DFT results

crystal	symmetry	system	experimental value	method	volume [Å³ per atom]
monoclinic Mn₆Fe₃Co₂Ni	#8	biaxially strained by +0.5% in the (001) plane	-	MEAM (force field)	12
monoclinic MnFe₂Ni₈	#12	+3.6% uniaxial strain parallel to [100]	-	MEAM (force field)	11
monoclinic CuBSSe	#9	-	-	DFT-r2SCAN	15
hexagonal La₃Pt₂CuIn₃	#189	-	-	DFT-HSE06	24
monoclinic Y₄ZnPdAu₂Al₈	#8	+1.5% uniaxial strain parallel to [001]	-	PET-OMat-S (machine-learned potential)	20
USiS	P4/nmm	+2.4% biaxial strain in the (001) plane	unstrained USiS (P4/nmm): volume 19.59 Å³/atom (diffraction)	DFT (LDA)	18
hexagonal PbS	#186	biaxially strained by +1% in the (0001) plane	unstrained PbS (Fm-3m): volume 26.06 Å³/atom (250 K, diffraction)	r2SCAN+rVV10	30
monoclinic Pd₃Pt₃Ge₈	#6	ordered Pm structure with 50% unlike-atom pairs	-	DFT-r2SCAN	18
orthorhombic RuCuAl	#74	-0.5% uniaxial strain parallel to [001]	-	DFT-r2SCAN	13
NiCu3Al	I4mm	at 5 GPa	-	SG4	11
triclinic Cu₂CdSnSeS₃	#1	-	-	DFT-r2SCAN	22
orthorhombic Sr₃Mn₂O₅	#65	-	-	SevenNet-l3i5 (machine-learned potential)	15
tetragonal Sc₂Ni₃MnGe₄	#115	-	-	MACE-MPA-0 (machine-learned potential)	15
trigonal BaHfTa₂O₈	#164	-	-	SCAN	18
tetragonal TaNbCo₄Mo₂	#115	-	-	PET-OMat-S (machine-learned potential)	14
rhombohedral Hf₂MoS₆	#148	under an applied pressure of 2 GPa	-	r2SCAN+D3(BJ)	20
tetragonal TiNbO₄	#119	-	-	DFT-r2SCAN	12
hexagonal Ti₄AlSnC₂	#187	-	-	DFT (LDA)	14
hexagonal Sb₃Te₄	#176	-	-	DFT-HSE06	34
cubic Ba₂SrIrSe₆	#225	-	-	DFT-r2SCAN	30
rhombohedral InGeP	#160	-	-	OFR2	22
TaPt	Pm-3m	-	-	DFT-r2SCAN	17
orthorhombic LiZrNO	#59	-	-	DFT-r2SCAN	11
trigonal Cd₄SeTe₃	#156	-	-	HSE12	34